Calculated properties

crystal	space group	case	measured	functional	remark	result
(113̄) CaSmMgNbO₆ surface	Pc, monoclinic	-	-	r²SCAN	-	surface energy 1.42 J/m²
Ba₂PrInSe₅	Cmc2₁, orthorhombic	-	-	HSE	without spin-orbit coupling	density-of-states mass of the holes in HSE06 1.11 mₑ; density-of-states mass of the electrons in HSE06 0.26 mₑ; complexity factor of the holes in HSE06 1.4; hole mass in HSE06, in the lightest direction 0.40 mₑ; hole mass in HSE06, in the heaviest direction 2.43 mₑ; least vertical distance from the holes' band to the next, near its edge, in HSE06 0.00 eV
Ag₂CuP₄O₁₂	C2/c, monoclinic	-	-	r2SCAN+U	-	bulk modulus 47 GPa
Fe₁₃Ga₃	Pm3̄m, cubic	-	-	r²SCAN	-	ratio of the second-greatest to the greatest of the three principal plasma energies 1; share of sunlight that a flat surface absorbs 37 %; transmittance of daylight through a film 10 nm thick 25 %; plasmonic quality −ε1/ε2 at 633 nm 0.04; reflectance at 633 nm 51 %; contrast of the reflectance between polarisations at 633 nm 0 points
SrCu₃Ru₄O₁₂	Im3̄, cubic	u: 12.0, double counting: fixed, kelvin: 600	-	r2SCAN+DMFT at 600 K with U = 12 eV and a fixed double counting, paramagnetic	-	paramagnet's gap by DMFT 0.0 eV
Cd2FeSbO6	P21/c	-	-	r²SCAN	-	formation energy -1.51 eV per atom
orthorhombic Co₂P	-	-	-	r²SCAN	-	largest atomic moment 1.23 μB; magnetisation 0.00 T; size of the spin polarisation at Fermi level 0.00 %; lead of parallel spins over the best other order -29 meV per magnetic atom
CaHfO₃	Cmcm, orthorhombic	-	-	r²SCAN	-	density 7.12 g/cm³; energy above competing phases 65 meV/atom; cohesive energy 6.98 eV/atom
zinc-blende ZnO	-	-	-	r2SCAN+rVV10	-	largest coupling of a longitudinal thickness vibration 5.5 %; largest longitudinal piezoelectric strain coefficient 8.19 pC/N; largest longitudinal piezoelectric stress coefficient 1.06 C/m²; largest transverse coefficient e31,f of a clamped film 1.02 C/m²; largest longitudinal piezoelectric voltage coefficient 87.6 mV m/N; largest harvesting figure e31,f²/ε 12.3 GPa
pyrochlore Y₂Hf₂O₇	-	element: O, hole: whole	-	r2SCAN, with a whole hole	-	first inflection of the O K edge with a whole hole 531.2 eV; first peak of the O K edge with a whole hole 533.1 eV; cross-section at the first peak of the O K edge with a whole hole 1.007 Mb; tallest peak of the O K edge with a whole hole 538.3 eV
ZrVO₄	P2/c, monoclinic	-	-	HSE	-	strength of the strongest infrared line in HSE06 1434 km/mol per formula unit; strength per volume of all the infrared lines in HSE06 137.08 km/mol per Å³; share of the strongest infrared line in the strength of all, in HSE06 17 %; highest vibration at Γ, without the longitudinal shift, in HSE06 801 cm⁻¹
(111) La₃Bi₃O₁₁ surface	Pn3̄, cubic	-	-	r²SCAN	-	work function 4.35 eV
ordered GeTe₀.₅Se₀.₅	R3m, rhombohedral	temperature: 900, bands: hse06, carriers: electrons, doping: 19	-	strained cells' stresses (r2SCAN+rVV10)	-	longitudinal modulus, as AMSET was given it 74 GPa
Sc5Se5S	C2/m	-	-	r²SCAN	-	formation energy -1.97 eV per atom
Ca₄Al₂Si₂O₁₁	R3̄c, rhombohedral	-	-	r2SCAN+rVV10	-	shear modulus 93 GPa; Young's modulus 234 GPa
TaVO₅	Pnma, orthorhombic	-	-	G0W0@r2SCAN, with spin-orbit coupling where it matters, at 300 K	-	density-of-states mass of the electrons by G0W0 0.81 mₑ
(010) ThRu₂Al₁₀ surface	Cmcm, orthorhombic	-	-	r²SCAN	-	work function 4.49 eV
Li₂ZnGeSe₄	Pc, monoclinic	-	-	G0W0@r2SCAN, before the exciton	-	calculated band gap by G0W0, before the exciton 3.46 eV
Sb4SiS7	P-3m1	-	-	BSE on r2SCAN	-	linear dichroism of the S K edge 0.19 Mb; depth of the S K edge's first peak under the conduction band by the Bethe-Salpeter equation -0.7 eV
(112̄3) Ho₃VO₆ surface	R3̄, rhombohedral	-	-	r²SCAN	may be polar	surface energy 1.38 J/m²
CaY₂Ge₄O₁₂	Cmme, orthorhombic	-	-	r2SCAN+rVV10	-	net magnetic moment 0.00 μB per atom
kesterite Ag₂ZnSiS₄	-	-	-	HSE06 with spin-orbit coupling where it matters, over all directions	-	mean electron effective mass 0.24 electron masses
Sm₂MnRhO₆	P1̄, triclinic	-	-	r²SCAN	4f moments left out	net magnetic moment 0.00 μB per atom
ZnPo	F-43m	-	-	r²SCAN	-	formation energy -0.32 eV per atom
SrLa₃Te₄	Cmmm, orthorhombic	-	-	r²SCAN	-	density 6.04 g/cm³; energy above competing phases 26 meV/atom; states at Fermi level 0.56 per eV per atom
Sr₂Sc₂(B₂O₅)(BO₃)₂	P1̄, triclinic	-	-	r2SCAN+rVV10	-	shear modulus 53 GPa; Young's modulus 138 GPa
tetradymite (Bi₂Te₂S)	R3̄m, rhombohedral	temperature: 600, bands: hse06, doping: 19	-	r2SCAN's bands fitted to HSE06's (with spin-orbit coupling)	-	band gap of the bands used, in HSE06 with spin-orbit coupling, negative for an overlap 0.18 eV
SrCaCd2O4	R-3m	-	-	r2SCAN with independent particles and HSE06's gap, where absorption reaches 1 per μm	0.47 eV above the gap	photon energy at which absorption reaches 1 per μm 3.74 eV
Sr2Pd3In	R-3m	(11-23) surface	-	r²SCAN	-	surface energy 0.82 J/m²
Ag₂In₂TeS₃	C2, monoclinic	-	-	derived from AMSET without the carriers' screening of phonons (r2SCAN's bands fitted to HSE06's, with spin-orbit coupling), and from the phonons' Boltzmann equation (r2SCAN)	-	peak figure of merit with holes at 600 K for the lattice scaled from 300 K 0.62
Na3AgS2	R-3c	-	Na3AgS2 (Ibam): volume = 23.06 Å³/atom (diffraction)	HSE	-	volume 23.5 Å³ per atom
Cd8TeS7	F-43m	-	-	HSE	-	calculated band gap with spin-orbit coupling 1.52 eV; density 4.89 g/cm³; energy above competing phases 26 meV/atom